DFT-r2SCAN gives Cs1 P1 Sr1 (Pnma, #62) a cell volume per atom of 35.5 Å³/atom.
DFT-r2SCAN gives MgPt2Ge (P63/mmc) a cell volume per atom of 16.6 Å³/atom.
DFT-PBEsol gives Zr3Zn3N (Fd-3m) a cell volume per atom of 15.4 Å³/atom.
r²SCAN+rVV10 predicts that Br6 Na2 Pd1 (P21/c, #14) has a cell volume per atom of 26.2 Å³/atom.
DFT-r2SCAN predicts that Cu12 Ga3 Ge1 (Pmm2, #25) has a cell volume per atom of 12.2 Å³/atom.
DFT-r2SCAN predicts that A15 Zr3Au (Pm-3n, #223) has a cell volume per atom of 20.9 Å³/atom. As measured, it has a volume of 20.64 Å³/atom (diffraction).
HSE06+D3 gives Zn4Te3Se (P-43m) a cell volume per atom of 26.1 Å³/atom.
DFT-r2SCAN predicts that LaAl2Si2 (P-3m1) has a cell volume per atom of 21.8 Å³/atom.
HSE06+D3 gives S1 Sb2 Se4 Sn2 (P-3m1, #164) a cell volume per atom of 25.2 Å³/atom.
DFT-r2SCAN gives LiTi4O8 (Cm) a cell volume per atom of 11.3 Å³/atom.
DFT-r2SCAN predicts that Hf4 N3 Sn1 (P63/mmc, #194) has a cell volume per atom of 14.1 Å³/atom.
r²SCAN+U predicts that Cr8 O48 Sc1 Te8 Y7 (P-1, #2) has a cell volume per atom of 12.1 Å³/atom.
DFT-HSE06 predicts that Zn2GeO4 (P4122) has a cell volume per atom of 10.4 Å³/atom. When Zn2GeO4 (R-3) is measured, the volume is 13.41 Å³/atom (diffraction).
DFT-r2SCAN gives Li1 Pt7 (Fm-3m, #225) a cell volume per atom of 14.8 Å³/atom. When Li1 Pt7 (Fm-3m) is measured, the volume is 14.41 Å³/atom (diffraction).
DFT-r2SCAN gives Fe4 Ni5 (P4/mmm, #123) a cell volume per atom of 11.1 Å³/atom.
DFT-r2SCAN predicts that As1 In1 Se1 Zn1 (I212121, #24) has a cell volume per atom of 25.7 Å³/atom.